Sr₄V₂O₄(Se₂O₅)(SeO₃)₄ [Fdd2] / optB88-vdW / calculated electronic band gap: 2.62 eV [lab value: band gap 2.66 eV (powder, UV-vis diffuse reflectance)]
orthorhombic beryllium silicon nitride / r2SCANh / shear modulus of a randomly oriented polycrystal: 192 GPa / orientation-averaged Young's modulus: 454 GPa / isotropic Poisson ratio ν: 0.186 / C11: 538 GPa / C12: 128 GPa / C13: 81.8 GPa
rock-salt PbSe [Fm-3m], on the r2SCAN+rVV10 structure / r²SCAN (remark: of the electrons alone, at long wavelengths) / index of refraction (n): 4.19 / birefringence δ: 0.000 [lab value: refractive index 4.64 (at 826.6 nm)]
andradite garnet Ca₃Fe₂Si₃O₁₂ / PBE+U / compression modulus: 136 GPa [lab value: bulk modulus 159 GPa (andradite, single crystal, isothermal, static compression)]
SrMgSnSe₄ [Fdd2] / r2SCANh / average volume per atom: 29.2 Å³ per atom [lab value: volume 28.47 Å³/atom (293 K, diffraction)]
β-pyrochlore KOs₂O₆ / optB86b-vdW / magnetization M: 0.00 Bohr magnetons per atom
zinc-blende indium(III) antimonide / HSE06+D3 / average volume per atom: 33.5 Å³ per atom [lab value: volume 34.12 Å³/atom (diffraction)]
Nb3Se5Cl7 [P21/m] / rVV10 / unit cell dimension a: 7.631 Å / cell length b: 12.823 Å / lattice parameter c: 8.059 Å / beta: 106.43 deg
potassium lead chloride [P2₁/c] / vdW-DF-cx (remark: it relaxed far from the starting structure) / calculated electronic band gap: 3.59 eV [lab value: band gap 4.79 eV (monoclinic)]
PbO-type iron(II) telluride / GGA-PBE (remark: in its own antiferromagnetic order) / magnetization M: 0.00 Bohr magnetons per atom
chalcopyrite copper gallium selenide / HSE / formation energy per atom: -0.64 eV/atom [lab value: formation enthalpy -316.6 kJ/mol]
calcium zinc oxysulfide [P6₃mc] / r2SCAN0 / formation energy per atom: -2.15 eV/atom
PdCrO₂ [R-3m] / PBE+U / formation energy per atom: -1.66 eV/atom
defect chalcopyrite zinc indium telluride / RPBE / calculated electronic band gap: 0.89 eV [lab value: band gap 1.4 eV (indirect, photoconductivity)]
MoSi2-type OsAl₂ / HSE / calculated electronic band gap: 0.98 eV
L21 Ni₂ZrSn / r2SCAN+D4 / formation energy per atom: -0.51 eV/atom
Magnéli phase V₅O₉ [P-1] / GGA-PBEsol / average volume per atom: 9.8 Å³ per atom [lab value: volume 9.99 Å³/atom (diffraction)]
barium nickel tungstate [Fm-3m] / revPBE / m_spin(Ni): 1.58 μB [lab value: ordered moment 2.3 μB (perovskite, for Ni, neutron diffraction)]
A15 trivanadium silicide / r2SCAN+D4 / C33: 343 GPa / C44: 81.4 GPa / C66: 81.4 GPa [lab value: C44 81 GPa (A15)]
CaCl2-type CaBr2 [Pnnm] / PBE+D3 / formation energy per atom: -2.07 eV/atom [lab value: formation enthalpy -682.8 kJ/mol]
Heusler LiPd2Ge [Fm-3m] / LAK / unit cell dimension a: 6.147 Å [lab value: a = 6.008 Å (Heusler L21, 300 K, powder XRD)]
Heusler Pd2HfAl [Fm-3m] / PBE+D3 / formation energy per atom: -0.81 eV/atom
Cs2AgSbCl6 double perovskite [Fm-3m] / AM05 / unit cell dimension a: 10.689 Å [lab value: a = 10.713 Å (powder X-ray diffraction)]
Mg₄Nb₂O₉ [P-3c1] / GGA-PBEsol / formation energy per atom: -2.80 eV/atom [lab value: formation enthalpy -4424 kJ/mol (powder, DSC heat of reaction of MgO with Nb2O5)]